crystal  symmetry  case  functional  remark  result  experiment
rutile-type silica  -  at a pressure of 9 GPa  PBE  -  theoretical E$_g$ (direct) 5.548 eV  SiO2 (P42/mnm) at ambient pressure: optical gap 8.75 eV (single crystal, 290 K, optical absorption threshold)
ZrHf2Nb  Pmm2  -  PBE  -  N(E) within ~0.2 eV of E$_F$ 1.200 states/eV per atom; ⟨v$_F$⟩ 3.064 10⁵ m/s  -
TlCsF$_2$  P4/mmm  -  mBJ  -  conduction-band effective mass 0.50 m₀  -
Ni3Ga2Sb2  C2/m  -  PET-OMat-S (machine-learned potential)  -  E$_f$ -0.24 eV/atom  -
Nb$_3$HfS$_8$  P4/mmm  at a pressure of 5 GPa  PET-OMat-S (machine-learned potential)  -  volume 18.4 Å3/atom  -
Al$_2$TiLaO$_6$  I-42m  at a pressure of 1.5 GPa  SCAN  -  conduction-band effective mass 1.36 m₀  -
zinc selenide (ZnSe)  -  -  PBE  -  isotropic shear modulus μ (Hill approximation) 27.43 GPa; VRH-averaged elastic modulus E 71.57 GPa; elastic modulus C$_{11}$ 84.13 GPa; elastic modulus C$_{12}$ 49.48 GPa; elastic modulus C$_{44}$ 37.33 GPa  shear modulus 29.1 GPa, Young's modulus 70.3 GPa, C11 85 GPa (cubic, single crystal, 298 K), C12 48.8 GPa (cubic ZnS structure), C44 44.1 GPa (cubic ZnS structure)
ZrHf$_3$O$_8$  P-42m  -  GLLB-SC  doubtful  reciprocal of the direction-averaged inverse hole effective mass 1.576 m₀  -